Compound; Space group; System; experiment; Method; Remark; Result
Hf4Nb2CN5; #164; -; -; PBEsol; -; energy of formation -1.6 eV/atom
CaMnF4; I4/mcm; -1.2% biaxial strain in the (001) plane; -; r2SCAN; -; largest spin moment on one atom 4.223 μB
C49 zirconium disilicide; -; -; volume = 16.71 Å³/atom (diffraction); SevenNet-l3i5 (machine-learned potential); -; volume 17 Å³/atom
ZnNi2O4; #74; -; -; PBEsol; -; "lattice constant a 5.716 Å; lattice constant b 5.763 Å; lattice constant c 8.258 Å; density 6.025 g/cm³; mean distance to the nearest neighbour 1.918 Å; shortest distance from O to its first shell of neighbours 1.899 Å"
strontium magnesium tungstate; #87; pressure: 10 GPa; -; PBE; -; static permittivity 18
LaBi3O8; Cm; +4.5% biaxial strain in the (100) plane, other dimensions held; -; PBEsol; -; mean electron mass 1.79 m_e
Mg2ZnO3; #139; uniaxial [100] strain of +1.6%, laterally clamped; -; PBEsol; -; "energy relative to the unstrained cell 2.143 meV/atom; uniaxial stress, positive in tension 4.848 GPa"
Au3AgSn4; #146; under biaxial strain of +1% in the (0001) plane, other dimensions fixed; -; PBE; -; "mean distance to the nearest neighbour 2.911 Å; shortest distance from Ag to its first shell of neighbours 3.003 Å; longest distance from Ag to its first shell of neighbours 3.181 Å"
NbTi3C2Si2; #25; +0.5% equibiaxial strain in (010); -; PET-OMAD-S (machine-learned potential); -; volume 14 Å³/atom
B2 AuZn; -; under biaxial strain of +2% in the (001) plane, other dimensions fixed; -; PBE; without LO-TO splitting; top optical phonon 114 cm-1
HfMoS4; -; 2D form; -; r2SCAN; -; "density of states within about 0.2 eV of the Fermi level 0.383 states/eV per atom; spin polarisation near the Fermi level 68.43 %"
TaZrSi2; #166; -1% equibiaxial strain in (0001); -; WC; -; "density of states at the Fermi level 0.647 states/eV per atom; mean Fermi velocity 5.085 10⁵ m/s"
MoSTe; #160; uniaxial [1-100] strain of +2%; -; optB86b-vdW; -; "energy relative to the unstrained cell 3.876 meV/atom; uniaxial stress, positive in tension 2.976 GPa"
Ba2SrTi3O9; #164; -; -; PBEsol; -; volume 12 Å³/atom
GeTiCSn; Pmm2; -; -; LAK; -; "density of states within about 0.2 eV of the Fermi level 0.557 states/eV per atom; mean Fermi velocity 4.162 10⁵ m/s"
GaAlPSb; Pmm2; -; -; r²SCAN+D3(BJ); without LO-TO splitting; top optical phonon 407 cm-1
Se3As2S11; #2; uniaxial [001] strain of -1.6%; -; PBE+D3(BJ); -; "lattice constant a 7.766 Å; lattice constant b 9.573 Å; lattice constant c 10.90 Å; density 3.462 g/cm³; mean distance to the nearest neighbour 2.197 Å; shortest distance from As to its first shell of neighbours 2.137 Å"
GaAlS3; #167; -; -; MACE-MPA-0 (machine-learned potential); -; volume 19 Å³/atom
Mg2Co; #180; -; -; MACE-MPA-0 (machine-learned potential); -; lowest optical phonon at the zone centre (negative if imaginary) 18.31 cm⁻¹
Ba2ZrTiO6; #25; -0.5% equibiaxial strain in (010); -; PBE; -; volume 14 Å³/atom
Pb2ZrHfO6; P4mm; -; -; MACE-MPA-0 (machine-learned potential); -; lowest optical phonon at the zone centre (negative if imaginary) -58.53 cm⁻¹
Ge2As2Te5; #164; -; -; LDA; doubtful: the gap is so narrow that the bands may be inverted; mean electron mass 0.08 m_e
In2Ga5AlP8; P3m1; +1% uniaxial strain along [1-100]; -; PBEsol; -; "energy relative to the unstrained cell 0.739 meV/atom; uniaxial stress, positive in tension 1.182 GPa"
Li4AgF5; #12; +1.5% equibiaxial strain in (001); -; HSE06@PBE; -; calculated smallest direct gap 4.910 eV
altaite (lead telluride); -; -; volume = 33.36 Å³/atom (120 K, diffraction); PET-OMat-S (machine-learned potential); -; volume 35 Å³/atom
InGa4AlAs6; #156; uniaxial [0001] strain of -0.5%; -; PBEsol; doubtful: the gap is so narrow that the bands may be inverted; mean electron mass 0.03 m_e
lithium metathioborate; #156; uniaxial [0001] strain of -2%; -; GW (G0W0@PBE); -; calculated smallest direct gap 2.491 eV
SnMgO2; -; 2D form, -1% in-plane biaxial strain; -; GLLB-SC; doubtful; hole mass (harmonic mean over directions) 1.385 m_e
Rb2YV5O15; #65; -; -; r2SCAN; -; largest spin moment on one atom 0.000 μB
AgIn2; #160; -; -; LDA; -; density of states within about 0.2 eV of the Fermi level 0.393 states/eV per atom
TiBiFe2O6; #146; pressure: 12 GPa; -; PBE; -; calculated band gap 0.0 eV
CeCuBi; #216; -; -; PBEsol; doubtful; "density of states within about 0.2 eV of the Fermi level 2.320 states/eV per atom; spin polarisation near the Fermi level 27.62 %"